Computed values

GGA-PBEsol gives tetragonal Ba2ZrSnO6 [P4/mmm, #123] (remark: without LO-TO splitting) a highest optical phonon frequency at Γ of 751 cm^-1. PBE+D3(BJ) gives rhombohedral LiInO2 (lithium indium oxide) [R-3m, #166] (remark: without LO-TO splitting) a highest optical phonon frequency at Γ of 478 cm^-1. GGA-PBEsol gives tetragonal Au2ClBr [P4/mmm, #123] (remark: without LO-TO splitting) a highest optical phonon frequency at Γ of 200 cm^-1. PBE+U+D3(BJ) gives tetragonal Mg5ZnSe6 [P4/mmm, #123] (remark: without LO-TO splitting) a highest optical phonon frequency at Γ of 279 cm^-1. GGA-PBE gives hexagonal NaAuTe [P6_3/mmc, #194] ([0001] axis strained uniaxially by +1%) (remark: without LO-TO splitting) a highest optical phonon frequency at Γ of 123 cm^-1. EAM (force field) gives cubic TiW [Pm-3m, #221] (remark: without LO-TO splitting) a highest optical phonon frequency at Γ of 251 cm^-1. MACE-MPA-0 (machine-learned potential) gives tetragonal BiScO3 (bismuth scandate) [P4mm, #99] (remark: without LO-TO splitting) a highest optical phonon frequency at Γ of 599 cm^-1. optB88-vdW predicts that monoclinic AsBi3 [Cm, #8] (remark: without LO-TO splitting) has a highest optical phonon frequency at Γ of 151 cm^-1. PET-OMAD-S (machine-learned potential) gives tetragonal Bi2O2Se (bismuth oxyselenide) [I4/mmm, #139] (under biaxial strain of +2.4% in the (110) plane) (remark: without LO-TO splitting) a highest optical phonon frequency at Γ of 427 cm^-1. GGA-PBEsol predicts that HfN [Fm-3m] (on the lattice of HfC) (remark: without LO-TO splitting) has a highest optical phonon frequency at Γ of 436 cm^-1. PET-OMAD-S (machine-learned potential) predicts that AlB2-type hafnium diboride (at p = 8 GPa) (remark: without LO-TO splitting) has a highest optical phonon frequency at Γ of 801 cm^-1. rigid-ion Morse (force field) gives MgNi2O3 [P-3m1] (-1% biaxial strain in the (0001) plane) (remark: without LO-TO splitting) a highest optical phonon frequency at Γ of 725 cm^-1. GGA-PBEsol predicts that cubic double perovskite BYNO (under biaxial strain of -2% in the (111) plane) (remark: without LO-TO splitting) has a highest optical phonon frequency at Γ of 828 cm^-1. When unstrained Ba2YNbO6 (Fm-3m) is measured, the highest zone-centre phonon is 806 cm⁻¹ (powder, Raman). SevenNet-l3i5 (machine-learned potential) predicts that a sheet of SnSe2 (+1.2% biaxial strain in its plane) (remark: without LO-TO splitting) has a highest optical phonon frequency at Γ of 188 cm^-1. DFT-LDA gives α-SnO [P4/nmm] (remark: without LO-TO splitting) a highest optical phonon frequency at Γ of 472 cm^-1. GGA-PBEsol gives cubic Cs2TeI6 (cesium tellurium iodide) [Fm-3m, #225] (+2% axial strain along [111] at fixed cross-section) (remark: without LO-TO splitting) a highest optical phonon frequency at Γ of 162 cm^-1. DFT-LDA predicts that trigonal InAl2Sb3 [P3m1, #156] (remark: without LO-TO splitting) has a highest optical phonon frequency at Γ of 325 cm^-1. GGA-PBE gives orthorhombic Cu2FI [Pmc2_1, #26] (remark: without LO-TO splitting) a highest optical phonon frequency at Γ of 369 cm^-1. GGA-PBEsol gives MoSnSi [P3212] (remark: without LO-TO splitting) a highest optical phonon frequency at Γ of 334 cm^-1. GGA-PBE gives an isolated sheet of P (phosphorus) (remark: without LO-TO splitting) a highest optical phonon frequency at Γ of 460 cm^-1. GGA-PBE predicts that B2 AlNi [Pm-3m] (+1.5% biaxial strain in the (111) plane) (remark: without LO-TO splitting) has a highest optical phonon frequency at Γ of 297 cm^-1. MACE-MPA-0+D3(BJ) (machine-learned potential) gives monoclinic Lu2TaNbO8 [P2, #3] (remark: without LO-TO splitting) a highest optical phonon frequency at Γ of 785 cm^-1. SevenNet-l3i5 (machine-learned potential) gives orthorhombic TaNb2P3 [Amm2, #38] (remark: without LO-TO splitting) a highest optical phonon frequency at Γ of 369 cm^-1. SevenNet-0 (machine-learned potential) gives rhombohedral Al2AsSb [R3m, #160] (under biaxial strain of +2.4% in the (10-10) plane) (remark: without LO-TO splitting) a highest optical phonon frequency at Γ of 295 cm^-1. SevenNet-l3i5+D3(BJ) (machine-learned potential) gives rhombohedral MgI2 (magnesium iodide) [R-3m, #166] (under biaxial strain of -0.8% in the (0001) plane) (remark: without LO-TO splitting) a highest optical phonon frequency at Γ of 235 cm^-1. SevenNet-l3i5 (machine-learned potential) predicts that orthorhombic HfZr2AlN4 [Pmm2, #25] (remark: without LO-TO splitting) has a highest optical phonon frequency at Γ of 621 cm^-1. r²SCAN predicts that trigonal GaAlP2 [P3m1, #156] (remark: without LO-TO splitting) has a highest optical phonon frequency at Γ of 442 cm^-1. MACE-MPA-0 (machine-learned potential) gives tetragonal ZrV2N3 [I4/mmm, #139] (remark: without LO-TO splitting) a highest optical phonon frequency at Γ of 522 cm^-1. GGA-PBEsol predicts that TiPtSi [Pnma] (remark: without LO-TO splitting) has a highest optical phonon frequency at Γ of 451 cm^-1. GGA-PBE predicts that α-quartz silica [P3_221, #154] ([0001] axis strained uniaxially by +3%) (remark: without LO-TO splitting) has a highest optical phonon frequency at Γ of 1146 cm^-1. When unstrained SiO2 (P3221) is measured, the highest zone-centre phonon is 1157 cm⁻¹ (1.5 K, infrared reflectivity fit). MACE-MPA-0 (machine-learned potential) gives tetragonal Al2TaNbO8 [I-4, #82] (remark: without LO-TO splitting) a highest optical phonon frequency at Γ of 766 cm^-1. r2SCAN+rVV10 predicts that hexagonal NbW3Se8 [P-6m2, #187] (+3% (0001) biaxial strain, out-of-plane dimension fixed) (remark: without LO-TO splitting) has a highest optical phonon frequency at Γ of 304 cm^-1.